Computed values

Crystal & Symmetry & Case & Method & Remark & Result & experiment \\
\hline
TiNbO4 & P21 & - & DFT (PBE) & - & density 4.844 g/cc; average nearest-neighbor distance 1.969 Å; a-axis length 3.688 Å; b 4.872 Å; unit-cell parameter c 7.866 Å; β (conventional cell) 96.55 ° & - \\
La$_{2}$Ag$_{3}$Au$_{3}$Al$_{4}$ & Amm2 & - & MACE-MPA-0 (machine-learned potential) & without LO-TO splitting & ω$_{max}$(Γ) 319 1/cm & - \\
In$_{5}$P$_{3}$As$_{2}$ & Cm & under uniaxial strain of -2.4% in the [010] direction & DFT (PBEsol) & - & volume per atom 26.2 Å^3/atom & - \\
BiFeO$_{3}$ & R3c & - & DFT (PBEsol) & not the ground state & net magnetic moment μ 0.64 Bohr magnetons per atom & BiFeO3 (perovskite): saturation moment per atom 0.01 μB (in a saturating field, 5 K, weak ferromagnetism of canted antiferromagnet, epitaxial film, SQUID magnetometry) \\
CoPd$_{2}$Au$_{2}$Cu & Pm & - & DFT (PBE) & - & spin polarization ratio near the Fermi energy -58.37 %; largest on-site spin moment 1.967 μB & - \\
AlSc$_{3}$O$_{6}$ & R3 & under uniaxial strain of +1.5% in the [0001] direction & AM05 & doubtful & orientationally averaged effective hole mass (harmonic average) 2.362 m_e & - \\
B20 RuGe & - & - & DFT (PBEsol) & - & a-axis length 4.831 Å; density 10.23 g/cc; average nearest-neighbor distance 2.447 Å & a = 4.85 Å (cubic) \\
LiNbO$_{3}$ & C2/m & under uniaxial strain of -1.6% in the [100] direction & DFT (PBEsol) & - & computed bandgap energy 3.53 eV & unstrained LiNbO3 (R3c): optical gap 3.68 eV (direct, stoichiometric composition) \\
CdSe & F$\bar{4}$3m & lattice fixed to that of CdS & GLLB-SC & - & average electron effective mass 0.11 m_e & CdSe (F-43m): electron mass 0.119 m_e (film, doped, 10.5 nm, 4.2 K, cyclotron resonance) \\
Fe$_{2}$OTe & - & freestanding sheet & PBE+U & doubtful: the cells may differ in a second way, such as a distortion that only some of them made, so their differences needn't come from the stated change & net magnetic moment μ 1.84 Bohr magnetons per atom & - \\
Ti$_{2}$CrN$_{3}$ & P$\bar{3}$m1 & - & MACE-MPA-0 (machine-learned potential) & without LO-TO splitting & ω$_{max}$(Γ) 543 1/cm & - \\
Pb$_{2}$CGe & P3m1 & - & PET-MAD-S 1.6 (machine-learned potential) & doubtful: it includes the strain energy of another functional's geometry & enthalpy of formation 1.01 eV per atom & - \\
In$_{2}$GaAlP$_{4}$ & Cm & lattice fixed to that of In$_{2}$GaAlAs$_{4}$ & r2SCAN+D3(BJ) & - & average electron effective mass 0.09 m_e & - \\
Na$_{2}$CuF$_{4}$ & P2$_{1}$/c & biaxial ε$_{∥}$ = -1.5%, (100) plane & DFT (PBEsol) & - & a-axis length 3.343 Å; b 9.078 Å; unit-cell parameter c 5.546 Å; density 3.664 g/cc; average nearest-neighbor distance 2.013 Å; minimum first-shell coordination distance d$_{min}$ of F 1.894 Å & Na2CuF4 (P21/c): a = 3.267 Å (single crystal, single-crystal X-ray diffraction, on the paper's own axes) \\
GeSi$_{5}$C$_{6}$ & P3m1 & P = 2 GPa & GFN1-xTB (tight binding) & - & average electron effective mass 0.64 m_e & - \\
KCo$_{2}$In$_{9}$ & P6/mmm & - & DFT (PBE) & - & a-axis length 8.873 Å; unit-cell parameter c 4.287 Å; density 6.762 g/cc; average nearest-neighbor distance 2.821 Å; minimum first-shell coordination distance d$_{min}$ of In 2.561 Å; first-shell In bond distance (max.) 3.284 Å & a = 8.791, c = 4.236 Å (293 K, diffraction) \\
Si4Ge3C & P-43m & - & DFT (PBE) & - & density of states N(E) averaged over approximately E$_{F}$ ± 0.2 eV 0.057 states/eV per atom & - \\
TiTaVSi$_{6}$ & P2 & biaxial ε$_{∥}$ = -2%, (001) plane & AM05 & - & volume per atom 13.0 Å^3/atom & - \\
Pb$_{2}$TiSnO$_{6}$ & Amm2 & - & optB86b-vdW & doubtful: it includes the strain energy of another functional's geometry & enthalpy of formation -2.10 eV per atom & - \\
Ga$_{5}$AlAs$_{6}$ & Cm & - & HSE06@PBE & - & computed lowest direct bandgap 1.017 eV & - \\
Sc$_{2}$AlBiO$_{6}$ & R3 & biaxial ε$_{∥}$ = -2%, (0001) plane & PET-MAD-S 1.6 (machine-learned potential) & - & total energy per atom referenced to zero strain 11.52 meV/atom; mean biaxial stress (tension positive) -8.058 GPa & - \\
TiTe$_{2}$ & - & freestanding sheet & r2SCAN meta-GGA & - & density of states N(E) averaged over approximately E$_{F}$ ± 0.2 eV 0.424 states/eV per atom & - \\
SnAlS$_{2}$F & P4/mmm & - & DFT (PBEsol) & - & volume per atom 16.7 Å^3/atom & - \\
Fe$_{6}$GaSn & P$\bar{6}$m2 & - & PET-OMat-S (machine-learned potential) & - & incompressibility 115 GPa & - \\